Computed values

At the r2SCAN level, Mo4BP3 (space group Cmcm) shows a bulk modulus B of 241 GPa.
At the r2SCAN level, V3MoO8 (space group Cmmm) shows a bulk modulus B of 233 GPa.
According to r2SCAN, Rh2Te (space group Pnma) has a bulk modulus B of 166 GPa.
At the r2SCAN+rVV10 level, HfF4 (space group I4/mmm) shows a bulk modulus B of 74 GPa.
According to r2SCAN+rVV10, NaTlO2 (space group R-3m) has a bulk modulus B of 92 GPa.
At the r2SCAN level, CaMn2Bi2 (space group P-3m1) shows a bulk modulus B of 42 GPa. In the lab, it shows a bulk modulus of 38.6 GPa (trigonal La2O3-type, single crystal, 296 K, single-crystal XRD compression curve).
According to r2SCAN, SrC6 (space group R-3m) has a bulk modulus B of 145 GPa.
According to PBE, Hf3TiNi2 (space group Fmm2) has a bulk modulus B of 133 GPa.